DFT results

Calculations on Li$_2$PtAl (space group #216) with HSE06 yield a cell volume per atom of 13.6 Å³/atom. Experiment gives it a volume of 13.47 Å³/atom (diffraction).
Calculations on Pd$_8$Te (space group #139) (+2% uniaxial strain along [001]) with r2SCAN+SOC yield an average DOS within approximately ±0.2 eV of the Fermi level of 0.949 states/eV per atom.
Calculations on Ba$_3$Mg$_2$As$_4$ (space group #12) (at 3 GPa) with PBEsol yield a lowest optical phonon frequency at Γ (imaginary shown as negative) of 62.56 1/cm.
With PBEsol+D3(BJ), we obtain for Ag2HgSiS2Se2 (space group C2) (remark: doubtful: the gap is so narrow that the bands may be inverted) a reciprocal of the direction-averaged inverse hole effective mass of 0.918 mₑ.
Calculations on Ta2CrRu (space group Fm-3m) with PBEsol yield a cell volume per atom of 14.9 Å³/atom.
Calculations on CsRbGa$_2$S$_4$ (space group #5) with r2SCAN yield a mean nearest-neighbour (NN) distance of gallium for a coordination number of 4 of 2.288 angstrom.
With PBEsol, we obtain for Mg2Zn3Se3TeS (space group Cm) an arithmetic mean of the Voigt and Reuss shear moduli of 21.32 GPa, an isotropic Young's modulus in the Voigt–Reuss–Hill (VRH) scheme of 56.69 GPa, an ω$_{max}$(Γ) of the simulation cell of 336.8 1/cm, a formation energy referenced to the Cm phases of Mg$_2$Zn$_3$Se$_3$Te$_2$ and Mg$_2$Zn$_3$Se$_3$S$_2$ of 17.64 meV atom⁻¹, a Voigt-Reuss-Hill Poisson ratio ν$_{VRH}$ of 0.330 and a v$_L$ (polycrystal) of 4.363 km s⁻¹.
With r2SCAN, we obtain for CoRhSi$_4$ (space group #123) a calculated density of 5.567 g/cc, a mean nearest-neighbour (NN) spacing of 2.322 angstrom, a mean nearest-neighbour (NN) distance of cobalt for a coordination number of 8 of 2.295 angstrom and a mean nearest-neighbour (NN) distance of rhodium for a coordination number of 8 of 2.452 angstrom.
Calculations on Cs$_3$Au$_2$Br (space group #71) with MACE-MPA-0+D3(BJ) (machine-learned potential) (remark: without LO-TO splitting) yield a top zone-centre optical mode of 90 1/cm.
Calculations on Sr2TiSnO6 (space group I4/m) with r2SCAN (remark: doubtful: the cell and its end members may not have kept one structure) yield a formation energy referenced to the I4/mcm phases of SrTiO$_3$ and SrSnO$_3$ of 4.498 meV atom⁻¹.
With HSE06, we obtain for PdGa (space group #62) a cell volume per atom of 15.2 Å³/atom. Experimentally, PdGa (P213) has a volume of 14.68 Å³/atom (295 K, diffraction).
Calculations on TaW$_2$Mo$_3$ (space group #123) with r2SCAN yield a cell volume per atom of 16.1 Å³/atom.
Calculations on CdZn3O4 (space group R3m) (-0.8% biaxial strain in the (11-20) plane) with HSE06 yield a cell volume per atom of 12.8 Å³/atom.
Calculations on Zr$_4$TiMoN$_6$ (space group #156) with PBEsol yield an average DOS within approximately ±0.4 eV of the Fermi level of 0.435 states/eV per atom, an arithmetic mean of the Voigt and Reuss shear moduli of 142.5 GPa, an isotropic Young's modulus in the Voigt–Reuss–Hill (VRH) scheme of 366.2 GPa, a single-crystal elastic constant C11 of 446.3 GPa, a single-crystal elastic constant C12 of 184.7 GPa and a single-crystal elastic constant C13 of 215.3 GPa.
With vdW-DF3-opt1, we obtain for Kr (space group #194) (at 2 GPa) a lowest optical phonon frequency at Γ (imaginary shown as negative) of 43.57 1/cm.
With PET-OMat-S (machine-learned potential), we obtain for MoRuSi (space group #107) a lowest optical phonon frequency at Γ (imaginary shown as negative) of 169.7 1/cm.